Computed values

tetragonal tungstic oxide (space group P4/nmm), +1.6% (001) biaxial strain; LDA; average volume per atom 13.9 Å³ per atom; vs experiment: unstrained WO3 (P4/nmm): volume 13.83 Å³/atom (diffraction)
tetragonal ordered Ba0.5Sr0.5Hf0.5Ti0.5O3 (space group P4_2/mmc); SevenNet-l3i5 (machine-learned potential); average volume per atom 13.6 Å³ per atom
rhombohedral ordered Hg0.2Mg0.8S (space group R3m); GGA-PBEsol; average volume per atom 23.1 Å³ per atom
CdZnSSe (space group P3m1); MACE-MPA-0 (machine-learned potential); average volume per atom 25.0 Å³ per atom